Mn3O4 [Fdd2]
functional: DFT-PBEsol
remark: doubtful
hole eff. mass (directional harmonic avg.): 3.370 m_e

Pb₂Se₂VO₈Cl [No. 4], +2.25% shear deformation between [010] and [100]
functional: DFT-PBEsol
total energy per atom referenced to zero strain: 0.756 meV/atom
shearing stress: 0.690 GPa

AlGaScN₃ [No. 44]
functional: GW (G0W0@PBE)
calculated bandgap: 2.94 eV

ZnCd₅SSe₅ [No. 6], +2.4% strain applied along the [010] axis
functional: DFT-PBE
lattice parameter a: 7.366 Å
lattice parameter b: 4.384 Å
cell length c: 10.50 Å
mass per unit volume: 5.163 g/cc
average nearest-neighbor distance ⟨dNN⟩: 2.598 Å
shortest Zn–neighbor distance in the first coordination shell: 2.484 Å

Sn₃ZrS₈, two-dimensional crystal, biaxially strained in plane by -1.2%
functional: DFT-PBE
hole eff. mass (directional harmonic avg.): 0.364 m_e
total energy per atom referenced to zero strain: 3.050 meV/atom
average in-plane stress σ2D (+ tensile, − compressive): -1.048 N/m

ScPb2SbO6 [P4/mmm]
functional: DFT-PBE
lowest optical phonon frequency at Γ (imaginary shown as negative): -134.0 cm⁻¹

HfGe₂SiO₈ [No. 47], +1.5% axial strain along [001] at fixed cross-section
functional: SevenNet-0 (machine-learned potential)
total energy per atom referenced to zero strain: 3.225 meV/atom
σ (uniaxial, tension positive): 6.666 GPa

ordered InP₀.₅As₀.₅ [No. 115]
functional: B3PW91
calculated bandgap: 1.26 eV

anatase-type zirconium(IV) oxide
functional: BLYP
remark: without LO-TO splitting
highest-frequency Γ mode without LO–TO splitting: 584 cm⁻¹
experiment: ZrO2 (monoclinic, P21/c): highest zone-centre phonon 757 cm⁻¹ (highest Raman-active mode, Raman spectroscopy)

ordered Sn₀.₁₂₅Ge₀.₆₂₅Si₀.₂₅ [No. 160], at 1.5 gigapascals
functional: GFN1-xTB (tight binding)
density of states N(E) averaged over approximately EF ± 0.2 eV: 0.059 states/eV per atom

PdNi3Si2 [P-3m1], at 4.5 GPa
functional: DFT-PBE
mean atomic volume: 11.7 Å³/atom

Gd₂SbO₂ [No. 139], at the lattice parameters of Gd₂BiO₂
functional: LAK
density of states N(E) averaged over approximately EF ± 0.2 eV: 0.140 states/eV per atom
spin polarisation near the Fermi level: -1.81 %
largest on-site spin moment: 6.712 μB

ZrPb₃O₅ [No. 140], at 1.5 gigapascals
functional: DFT-PBEsol
lattice parameter a: 6.860 Å
cell length c: 12.00 Å
mass per unit volume: 9.327 g/cc
average nearest-neighbor distance ⟨dNN⟩: 2.189 Å
shortest Zr–neighbor distance in the first coordination shell: 1.949 Å
d_max from Zr to its first coordination shell: 1.949 Å

Bi₃Ga₄P [No. 215], at the lattice parameters of Ga₄Sb₃P
functional: DFT-PBE
average nearest-neighbor distance ⟨dNN⟩: 2.516 Å
Bi-site bond length averaged over the 4 nearest neighbours: 2.689 Å

V₂CdSe₄ [No. 227]
functional: DFT-PBEsol
calculated bandgap: 0.00 eV

PbZnTe2 [P-4m2]
functional: DFT-PBE
ΔEf: -0.28 eV atom⁻¹

InGaSe2 [R3m], +3.6% uniaxial strain along [11-20], other dimensions held
functional: DFT (LDA)
total energy per atom referenced to zero strain: 8.160 meV/atom
σ (uniaxial, tension positive): 2.686 GPa

GaTe (gallium monotelluride), two-dimensional crystal
functional: DFT-PBEsol
E_vac − E_CBM: 3.83 eV

In₂Co₉Y [No. 127]
functional: DFT-PBE
largest on-site spin moment: 1.500 μB

In3La [Pm-3m]
functional: DFT-PBE
mean atomic volume: 27.6 Å³/atom

spinel zinc aluminum sulfide
functional: WC
mean atomic volume: 17.8 Å³/atom
experiment: volume 17.88 Å³/atom (diffraction)

TiRuHfN₃ [No. 156]
functional: DFT-PBEsol
calculated bandgap: 0.00 eV

PdPtFe₂ [No. 123], FM
functional: DFT-PBE
ΔEf: -0.15 eV atom⁻¹

NbZrHfVO₈ [No. 82], at 3 gigapascals
functional: r²SCAN+D3(BJ)
net magnetic moment μ: 0.17 μB per atom

AlB₂N₃ [No. 8], at 12 gigapascals
functional: HSE06@PBE
calculated bandgap: 4.17 eV

SnRuPb₂O₆ [No. 87]
functional: SevenNet-0 (machine-learned potential)
mean atomic volume: 13.4 Å³/atom

ordered InSe₀.₅S₀.₅, two-dimensional crystal, biaxially strained in plane by +1.2%
functional: DFT-r2SCAN
remark: doubtful
E_vac − E_CBM: 4.56 eV

Al₂LuLaO₆ [No. 121], ε_biax = +1% in the (001) plane
functional: DFT-PBEsol
calculated bandgap: 3.92 eV

GaAlSe3 [Cm]
functional: DFT (LDA)
me*: 0.18 m_e

ZrSnCa₂O₆ [No. 225], at 20 gigapascals
functional: DFT-PBEsol
lowest optical phonon frequency at Γ (imaginary shown as negative): -280.9 cm⁻¹

cubic caesium lead fluoride
functional: DFT-HSE06
calculated bandgap: 3.75 eV

BaZnOS (barium zinc oxysulfide) [No. 63], -1% strain applied along the [100] axis
functional: MACE-MPA-0 (machine-learned potential)
mean atomic volume: 20.2 Å³/atom
experiment: unstrained BaZnOS (Cmcm): volume 19.47 Å³/atom (240 K, diffraction)